First-principles data

Measurements on BaZrO3 (Pm-3m) find a band gap of 4.74 eV (cubic perovskite, UV-visible transmittance). With B3LYP, we obtain for cubic perovskite BaZrO₃ (relaxed from P4/mbm) a computed energy gap of 5.1 eV.
Measurements on LuTaO4 (P2/c) find a volume of 11.92 Å³/atom (diffraction). With SevenNet-l3i5 (machine-learned potential), we obtain for LuTaO4 (Cmc21) a cell volume per atom of 13 Å³ per atom.
Calculations on Ba2SrNb3O9 (Cmmm) with PBEsol yield a DOS within ~0.4 eV of E_F of 0.241 states/eV per atom.
With r2SCAN-L, we obtain for Sc2GaAlN4 (I-4) (+1.5% uniaxial strain along [110]) a computed min. direct gap of 3.088 eV.